Calculated properties

DFT (PBEsol) predicts that rhombohedral CoNi$_{2}$Fe$_{2}$ (R3m) has a ΔE$_{f}$ of 0.03 eV/atom.
RPBE gives RbVMnO6 (Imma) a ΔE$_{f}$ of -1.51 eV/atom.
DFT (PBE) predicts that orthorhombic DyVSb$_{3}$ (Pbcm) has a ΔE$_{f}$ of -0.50 eV/atom.
PBE+U gives orthorhombic NaRhVO$_{4}$ (Pnma) a ΔE$_{f}$ of -1.92 eV/atom.
DFT (r2SCAN) gives monoclinic NbGeSiO$_{6}$ (P2) a ΔE$_{f}$ of -2.34 eV/atom.
DFT (PBE) predicts that YFe6GaGe5 (P6mm) has a ΔE$_{f}$ of -0.28 eV/atom.
PET-OMAD-S (machine-learned potential) predicts that KAg2BN2 (I4/mmm) has a ΔE$_{f}$ of 0.06 eV/atom.
PW91 gives 4H-ZnS (input structure in space group P63mc) (remark: doubtful: it includes the strain energy of another functional's geometry) a ΔE$_{f}$ of -0.85 eV/atom. Measurements on ZnS (sphalerite, F-43m) find a formation enthalpy of -205.98 kJ/mol (298.15 K).
DFT (LDA) predicts that monoclinic Pb$_{7}$GeO$_{8}$ (Cm) (remark: doubtful: it includes the strain energy of another functional's geometry) has a ΔE$_{f}$ of -1.27 eV/atom.
AM05 gives trigonal PdCu$_{7}$In$_{4}$ (P$\bar{3}$m1) a ΔE$_{f}$ of -0.05 eV/atom.
DFT (PBEsol) predicts that NbTaO4 (Pmn21) has a ΔE$_{f}$ of -2.65 eV/atom.
DFT (PBE) gives Ge2BiSb3Te8 (Cm) a ΔE$_{f}$ of 0.00 eV/atom.
DFT (PBE) gives tetragonal KNbO$_{2}$S (P4mm) a ΔE$_{f}$ of -2.02 eV/atom.
SevenNet-0 (machine-learned potential) gives cubic AgAu$_{2}$Sn (F$\bar{4}$3m) a ΔE$_{f}$ of -0.03 eV/atom.
MACE-MPA-0 (machine-learned potential) gives CaPbHf2O6 (Amm2) a ΔE$_{f}$ of -3.10 eV/atom.
DFT (PBEsol) gives Nb2Mo2Ge3Si5 (Amm2) a ΔE$_{f}$ of -0.45 eV/atom.
PBE+D3(BJ) predicts that Rb2Ge2Br3I3 (Cm) (remark: doubtful: it includes the strain energy of another functional's geometry) has a ΔE$_{f}$ of -1.20 eV/atom.
DFT (PBEsol) predicts that tetragonal Sr$_{2}$ZrSnO$_{6}$ (P4/mmm) has a ΔE$_{f}$ of -2.83 eV/atom.
PBE+U predicts that rhombohedral Co$_{5}$CrO$_{8}$ (R$\bar{3}$m) has a ΔE$_{f}$ of -1.57 eV/atom.
DFT (PBE) gives Fe7Pt4Ni3 (Pm) (remark: doubtful: it includes the strain energy of another functional's geometry) a ΔE$_{f}$ of -0.17 eV/atom.
DFT (LDA) gives GeSnO2 (P4mm) (remark: doubtful: it includes the strain energy of another functional's geometry) a ΔE$_{f}$ of -1.42 eV/atom.
DFT (PBEsol) predicts that rhombohedral Al$_{7}$P$_{6}$As (R3m) has a ΔE$_{f}$ of -0.55 eV/atom.
MS2 predicts that tetragonal WPd (P4/mmm) (remark: doubtful: it includes the strain energy of another functional's geometry) has a ΔE$_{f}$ of 0.11 eV/atom.
MACE-MPA-0 (machine-learned potential) predicts that monoclinic Li$_{4}$Cd$_{2}$SiGeO$_{8}$ (Pm) has a ΔE$_{f}$ of -2.11 eV/atom.
PBE+D3(BJ) gives monoclinic CdSn$_{5}$O$_{6}$ (Cm) a ΔE$_{f}$ of -1.23 eV/atom.
PET-OMAD-S (machine-learned potential) predicts that monoclinic Ag$_{2}$YPS$_{4}$ (C2/m) has a ΔE$_{f}$ of -0.65 eV/atom.
PET-MAD-S 1.6 (machine-learned potential) predicts that a nanosheet of Nb$_{2}$SeTe$_{3}$ has a ΔE$_{f}$ of -0.64 eV/atom.
DFT (PBE) predicts that LaZn2 (Imma) (remark: doubtful: it includes the strain energy of another functional's geometry) has a ΔE$_{f}$ of -0.36 eV/atom. Experimentally, it has a formation enthalpy of -101.1 kJ/mol (powder, 298 K, solution calorimetry in liquid tin).
DFT (r2SCAN) predicts that GaAlN2 (R3m) (R3m order with 38% unlike pairs) has a ΔE$_{f}$ of -1.12 eV/atom.
PW91 predicts that rhombohedral LaYO$_{3}$ (R$\bar{3}$c) has a ΔE$_{f}$ of -3.53 eV/atom.
MACE-MPA-0 (machine-learned potential) gives SnSi4C5 (P3m1) a ΔE$_{f}$ of 0.01 eV/atom.
PBE+D2 gives NaPO3 (R3m) (remark: doubtful: it includes the strain energy of another functional's geometry) a ΔE$_{f}$ of -1.98 eV/atom. In experiments on Na4P4O12 (phase not stated), the formation enthalpy is -1169.4 kcal/mol (298 K, solution calorimetry).